First-principles data

Calculations on C1 Ce1 Th1 (space group P4/nmm, No. 129) with r2SCAN yield a largest local moment of 0.89 Bohr magnetons, a saturation magnetisation μ_0M_s of 0.00 T, an unsigned degree of spin polarisation at EF of 0.0 % and a lowest energy among non-FM spin configurations, referenced to FM of -93.5 meV per magnetic atom.

Calculations on Bi1 Cs1 O2 (space group C2/c, No. 15) with r2SCAN yield a net spin moment of 0.0 μB/atom.

Calculations on Li3As (space group P63/mmc) with PBE yield a density of 2.47 g/cm^3, an E_compound − E_competing phases of -95 meV atom⁻¹ and a cohesive energy of 2.67 eV atom⁻¹. Measurements on it find a density of 2.42 g/cm³ (hexagonal, calculated density).

Calculations on Cl2 O5 Sc2 Sr3 (space group I4/mmm, No. 139) with HSE06 yield an E_form of -3.2 eV atom⁻¹.

Calculations on SnIBr (tin(II) bromide iodide) (space group Pnma, No. 62) with HSE06 yield a calculated VBM–CBM gap of 3.0 eV.

Calculations on brannerite cadmium metavanadate with HSE06 yield a HSE06 bulk modulus of 38 GPa, a shear modulus calculated with the HSE06 hybrid functional of 27 GPa and a modulus of elasticity (HSE06) of 66 GPa.

With r2SCAN, we obtain for Be2 F5 K1 (space group P-3, No. 147) a volume of 13 Å³ per atom.

With HSE06, we obtain for Li2MgHgAs2 (space group P-4m2) a calculated VBM–CBM gap of 0.8 eV.

Calculations on K2 O2 Sn1 (space group P2_12_12_1, No. 19) with HSE06 yield a calculated VBM–CBM gap of 3.1 eV.

With r2SCAN, we obtain for Al2 Ca1 La1 (space group Amm2, No. 38) an E_form of -0.3 eV atom⁻¹.

With r²SCAN+rVV10, we obtain for ZrNCl (space group P4/nmm) a calculated VBM–CBM gap of 2.6 eV. Experimentally, ZrNCl (R-3m) has a band gap of 3.0 eV.

With r2SCAN, we obtain for Li1 Tl2 (space group P6_3/mcm, No. 193) (NSP calculation) a volume of 26 Å³ per atom.